Calculated properties

Task: estimate the PET-OMAD-S (machine-learned potential) result for WSiC2 (space group R3m, No. 160).
Answer: bulk modulus B 230 GPa

Task: estimate the LDA result for Sn3S2Se (space group P-3m1, No. 164).
Answer: bulk modulus B 63 GPa

Q: What does PET-OMAD-S (machine-learned potential) give for Zn7CdS6Te2 (space group P3m1, No. 156)?
A: The bulk modulus B is 64 GPa.

Task: estimate the GGA-PBEsol result for In4PAs2Sb (space group Cm, No. 8).
Answer: bulk modulus B 54 GPa

Task: estimate the PBE+D3(BJ) result for Mg2Br3I (space group P3m1, No. 156).
Answer: bulk modulus B 20 GPa

Task: estimate the PET-OMAD-S (machine-learned potential) result for InScN2 (space group P4/mmm, No. 123).
Answer: bulk modulus B 182 GPa

Q: What does SevenNet-l3i5 (machine-learned potential) give for Al5InN2As4 (space group Pmm2, No. 25) (remark: doubtful: it relaxed to a cell whose proportions differ from the given one's by over 8%)?
A: The bulk modulus B is 83 GPa.

Q: What does GGA-PBE give for Ga3P2As (space group P3m1, No. 156)?
A: The bulk modulus B is 70 GPa.

Task: estimate the PET-OMAD-S (machine-learned potential) result for Ti4NbN5 (space group R-3m).
Answer: bulk modulus B 280 GPa

Task: estimate the GGA-PBE result for Hf2N2S (space group P6_3/mmc, No. 194).
Answer: bulk modulus B 171 GPa

Task: estimate the GGA-PBE result for AlSc2N3 (space group Immm).
Answer: bulk modulus B 208 GPa

Task: estimate the Stillinger-Weber (force field) result for Hg4SSe2Te (space group P3m1, No. 156).
Answer: bulk modulus B 51 GPa

Q: What does PET-OMat-S (machine-learned potential) give for VW2HfSi4 (space group Pm, No. 6)?
A: The bulk modulus B is 187 GPa.

Q: What does MACE-MPA-0 (machine-learned potential) give for TiMo3Co8 (space group P-4m2)?
A: The bulk modulus B is 181 GPa.

Task: estimate the GGA-PBE result for PtP2 (space group Pa-3, No. 205) (same cell size and shape as PtAs2).
Answer: bulk modulus B 67 GPa

Q: What does GGA-PBE give for NbP (space group I41md)?
A: The bulk modulus B is 188 GPa.
In the lab, NbP (I41md) shows a bulk modulus of 207 GPa (synchrotron XRD in a diamond anvil cell).

Q: What does GGA-PBEsol give for GaYO3 (space group P3m1)?
A: The bulk modulus B is 98 GPa.

Q: What does MACE-MPA-0 (machine-learned potential) give for Zn5Sc (space group P6/mmm, No. 191)?
A: The bulk modulus B is 80 GPa.

Task: estimate the PET-MAD-S 1.6 (machine-learned potential) result for AlIn2P2As (space group P3m1, No. 156) (same cell size and shape as Ga2AlP2As).
Answer: bulk modulus B 130 GPa

Task: estimate the optB88-vdW result for fcc Ag.
Answer: bulk modulus B 89 GPa
Experimentally, Ag (Fm-3m) has a bulk modulus of 100.7 GPa (fcc).

Task: estimate the SevenNet-0 (machine-learned potential) result for HgMgSeTe (space group R3m, No. 160).
Answer: bulk modulus B 38 GPa

Q: What does GFN1-xTB (tight binding) give for BP (space group P-6m2)?
A: The bulk modulus B is 76 GPa.
In experiments on BP (zincblende, F-43m), the bulk modulus is 170 GPa.

Task: estimate the PET-OMAD-S (machine-learned potential) result for Ti2NbCN2 (space group P3m1).
Answer: bulk modulus B 264 GPa

Q: What does PET-OMAD-S (machine-learned potential) give for BeMgSe4 (space group P2_1/c, No. 14)?
A: The bulk modulus B is 65 GPa.

Q: What does PET-OMat-S (machine-learned potential) give for NbWC2 (space group P4/mmm, No. 123) (same cell size and shape as TaNbC2)?
A: The bulk modulus B is 267 GPa.

Q: What does PET-MAD-S 1.6 (machine-learned potential) give for ZnCd2N2 (space group I4/mmm, No. 139)?
A: The bulk modulus B is 115 GPa.

Q: What does r2SCAN+D4 give for trigonal Te (space group P3_121, No. 152)?
A: The bulk modulus B is 21 GPa.
Experimentally, it has a bulk modulus of 23 GPa (298 K, isothermal).

Task: estimate the PET-MAD-S 1.6 (machine-learned potential) result for simple cubic Sb.
Answer: bulk modulus B 53 GPa
As measured, Sb (R-3m) has a bulk modulus of 38.3 GPa (298 K).

Task: estimate the PBE+U result for TiPbLa2O6 (space group R-3, No. 148).
Answer: bulk modulus B 92 GPa

Task: estimate the SevenNet-l3i5 (machine-learned potential) result for TiZrHfN3 (space group Imm2, No. 44).
Answer: bulk modulus B 251 GPa

Q: What does PET-OMat-S (machine-learned potential) give for Fe2CO (space group R-3m, No. 166)?
A: The bulk modulus B is 104 GPa.

Task: estimate the GGA-PBEsol result for NiAs-type RhTe.
Answer: bulk modulus B 146 GPa